Computed values

alpha-GeTe (space group R3m) (at 4 GPa) was studied in PBEsol, where its atomic volume equals 24.3 Å^3/atom. Experiment gives GeTe (Fm-3m) at ambient pressure a volume of 27.27 Å³/atom (diffraction).